crystal, symmetry, case, method, remark, result, measured
δ-WC, -, -, MACE-MPA-0 (machine-learned potential), -, bulk modulus 496 GPa, bulk modulus = 384 GPa (WC type)
RuNi, "R-3m, rhombohedral", -0.8% biaxial strain in the (0001) plane, DFT-LDA, -, volume 11.6 Å^3/atom, -
InGa2AlSe6, "R3, rhombohedral", -, GGA-PBE, doubtful: it includes the strain energy of another functional's geometry, formation enthalpy -0.50 eV atom⁻¹, -
Mg3Zn4O7, "Cm, monoclinic", Cm order with 43% unlike pairs, PBE+D3(BJ), doubtful: it includes the strain energy of another functional's geometry, "E − E(Cm order, 48% unlike pairs) 0.907 meV per atom", -
Ga8TeSe7, "P3m1, trigonal", -0.8% biaxial strain in the (0001) plane, PBE+D3(BJ), -, hole effective mass (harmonic mean over directions) 0.270 m0; E(ε) − E(0) 1.214 meV per atom; average in-plane stress (tensile positive) -0.879 GPa, -
t-Se, -, +2% uniaxial strain along [11-20], r2SCAN+D3(BJ), doubtful, hole effective mass (harmonic mean over directions) 0.395 m0, "unstrained Se (trigonal, P3121): hole mass = 1.4 m_e (density-of-states)"
GaAlAsSb, Pmm2, -, GGA-PBE, -, volume 27.2 Å^3/atom, -
diamond (C), -, +1% biaxial strain in the (111) plane, non-SCC DFTB (tight binding), -, E(ε) − E(0) 4.677 meV per atom; average in-plane stress (tensile positive) 12.86 GPa, -
AgMg3, "P63/mmc, hexagonal", on the lattice of AgPb3, GGA-PBEsol, doubtful, electronic DOS in a window of about ±0.2 eV centered on the Fermi energy 0.404 states/eV per atom, -
pseudobrookite-type MgTi2O5, -, -, PET-MAD-S 1.6+D3(BJ) (machine-learned potential), -, volume 11.3 Å^3/atom, volume = 11.37 Å³/atom (diffraction)
Ti7NbC4, "R3m, rhombohedral", -2.4% biaxial strain in the (10-10) plane, GFN1-xTB (tight binding), -, volume 11.7 Å^3/atom, -
Li5Ni3As4O16, "Pm, monoclinic", -, PBE+U, -, maximum site-projected spin moment 1.790 μ_B, -